{"formula": "cubic spinel In2ZnO4", "xc": "DFT-PBEsol", "volume [Å³/atom]": 13}
{"formula": "AlSb", "xc": "DFT-PBE", "volume [Å³/atom]": 30, "experimental value": "volume = 28.86 Å³/atom (diffraction)"}
{"formula": "K", "sg": "Im-3m", "case": "P = 2 GPa", "xc": "PET-MAD-S 1.6 (machine-learned potential)", "volume [Å³/atom]": 54, "experimental value": "K (Im-3m) at ambient pressure: volume = 75.62 Å³/atom (diffraction)"}
{"formula": "rutile-type OsO2", "case": "under biaxial strain of +1% in the (001) plane", "xc": "DFT-r2SCAN", "volume [Å³/atom]": 11, "experimental value": "unstrained OsO2 (P42/mnm): volume = 10.75 Å³/atom (diffraction)"}
{"formula": "V2TiCN2", "sg": "P-6m2", "xc": "DFT-r2SCAN", "remark": "doubtful", "volume [Å³/atom]": 9}
{"formula": "hcp Ca", "sg": "P63/mmc", "case": "started as hcp", "xc": "MACE-MPA-0 (machine-learned potential)", "volume [Å³/atom]": 43, "experimental value": "Ca (Fm-3m): volume = 43.93 Å³/atom (298 K, diffraction)"}
{"formula": "rock-salt TiC", "sg": "Fm-3m", "xc": "DFT-PBEsol", "volume [Å³/atom]": 10, "experimental value": "volume = 10.13 Å³/atom (diffraction)"}
{"formula": "defect chalcopyrite In2CdSe4", "sg": "I-4", "xc": "PET-OMAD-S (machine-learned potential)", "volume [Å³/atom]": 28}
{"formula": "NiCuSn", "sg": "P3m1", "xc": "DFT-r2SCAN", "volume [Å³/atom]": 16}
{"formula": "LiMg7", "sg": "P-6m2", "xc": "DFT-PBEsol", "volume [Å³/atom]": 22}
{"formula": "Al3BN2P2", "sg": "P-4m2", "case": "ε_[001] = +0.8%, uniaxial", "xc": "DFT-PBEsol", "volume [Å³/atom]": 13}
{"formula": "MoTiC", "sg": "P3m1", "xc": "DFT-r2SCAN", "volume [Å³/atom]": 13}
{"formula": "TiP-type ZrAs", "case": "under biaxial strain of +1% in the (0001) plane", "xc": "DFT-PBEsol", "volume [Å³/atom]": 20, "experimental value": "unstrained ZrAs (P63/mmc): volume = 20.16 Å³/atom (diffraction)"}
{"formula": "AlMoWTa", "sg": "F-43m", "xc": "DFT-PBEsol", "volume [Å³/atom]": 16}
{"formula": "LiNO3", "sg": "R-3c", "xc": "PET-OMAD-S (machine-learned potential)", "volume [Å³/atom]": 9}
{"formula": "B2AsSb", "sg": "P-4m2", "xc": "rSCAN", "volume [Å³/atom]": 16}